Calculated properties

* baddeleyite TiO2, (100) face, film 9.4 angstroms in thickness: DFT-PBEsol electron affinity 5.26 eV; vs expt.: TiO2 (rutile, P42/mnm): electron affinity 3.9 eV (approximate)
* α-quartz SiO2, (0001) face, film 9.2 angstroms in thickness: DFT-PBEsol electron affinity 4.64 eV; vs expt.: SiO2 (phase not stated): electron affinity 0.9 eV
* MgO [Fm-3m, #225], (001) face, film 8.4 angstroms in thickness: DFT-r2SCAN electron affinity 1.23 eV; vs expt.: MgO (Fm-3m): electron affinity 1 eV
* InGaS2 [P-3m1], sheet, 3 layers: PBE+D3(BJ) (remark: doubtful) electron affinity 4.57 eV
* t-LaVO4, (110) face, film 5.3 angstroms in thickness: DFT-r2SCAN electron affinity 3.70 eV
* zinc-blende CdO, (110) face, film 9.1 angstroms in thickness: DFT-HSE06 electron affinity 4.95 eV
* SnSi2CGe2 [Cm, #8], (010) face, film 7.4 angstroms in thickness: PBE+D3(BJ) electron affinity 4.28 eV
* BaSrBiCl [P4/mmm, #123], (110) face, film 13.2 angstroms in thickness: DFT-r2SCAN electron affinity 2.66 eV
* gamma-TaNO, (100) face, film 6.2 angstroms in thickness: DFT-PBEsol electron affinity 5.06 eV
* SnGe3 [R3m, #160], (11-20) face, H-terminated 6.4 Å slab: DFT-PBE electron affinity 3.75 eV
* Sc3In2N5 [Immm, #71], (010) face, film 9.1 angstroms in thickness: RPBE electron affinity 2.82 eV
* rock-salt PbTe, (001) face, film 16.4 angstroms in thickness: PBE+SOC electron affinity 4.35 eV; vs expt.: PbTe (Fm-3m): electron affinity 4.6 eV (photoemission)
* Ge6SiC [P3m1, #156], (11-20) face, film 3.8 angstroms in thickness: DFT (LDA) electron affinity 4.15 eV
* MgCd2Cl6 [P-31m, #162], freestanding sheet, 2-layer: revPBE+D3(BJ) electron affinity 3.81 eV
* Ruddlesden-Popper Ba2SnO4 [I4/mmm], (001) surface, 19.8 Å film: HSE06@PBE electron affinity 0.90 eV
* Al6P3As2Sb [C2, #5], (100) face, film 6.0 angstroms in thickness: HSE03 electron affinity 5.06 eV
* CuInSe2 [R3m], (11-20) surface, 6.1 Å film: DFT-PBEsol electron affinity 4.61 eV; vs expt.: CuInSe2 (chalcopyrite, I-42d): electron affinity 4.58 eV (300 K)
* Sc2AlN3, film, in (10-10) orientation,, ≈8-Å-thick layer, film plane {211} in the underlying cubic frame, outermost Sc exchanged for Y: DFT-PBEsol electron affinity 2.43 eV
* InAlN2 [P3m1, #156], (11-20) face, film 6.7 angstroms in thickness: HSE06@PBE electron affinity 4.10 eV
* MgTe, film, in (11-20) orientation,, with a thickness of about 9 Å: LAK electron affinity 2.76 eV
* AlBN2 [R3m], (11-20) surface, 7.2 Å film: HSE03 electron affinity 2.74 eV
* GaAlO3 [R3c, #161], (11-20) face, film 7.3 angstroms in thickness: vdW-DF electron affinity 4.84 eV
* GaBP2 [R3m, #160], (11-20) face, film 7.0 angstroms in thickness: DFT (LDA) electron affinity 4.86 eV
* ZnP2O6 [C2/c, #15], (001) face, film 7.1 angstroms in thickness: PBE0@PBE electron affinity 3.97 eV
* CdI2 [R3m, #160], freestanding sheet, 1L nanosheet: PBE+D3(BJ) electron affinity 3.85 eV
* CdHfCl6 [R3, #146], freestanding sheet, 3-layer: PBE+D3(BJ) (remark: doubtful: the reference from which the result counts may be unsound) electron affinity 4.32 eV
* wurtzite AlN [P63mc], (10-10) surface, 5.4 Å film: DFT-HSE06 electron affinity 2.77 eV; vs expt.: AlN (P63mc): electron affinity 1.9 eV
* CuPt-ordered Ga2PAs, (11-20) face, film 3.9 angstroms in thickness: HSE06@PBE electron affinity 3.41 eV
* 3R-InSe, freestanding sheet, 2-layer: PBE0@PBE electron affinity 4.08 eV; vs expt.: InSe (layered, R3m): electron affinity 4.45 eV (few layers)
* HfTiSi4 [F222, #22], (110) face, film 6.3 angstroms in thickness: DFT-PBEsol electron affinity 4.06 eV
* CaH2O2 [P-3m1], sheet, 2 layers: PBE+D3(BJ) electron affinity 1.10 eV
* Li3AlGa2S6 [C2, #5], freestanding sheet, 1L nanosheet: PBE+D3(BJ) electron affinity 4.23 eV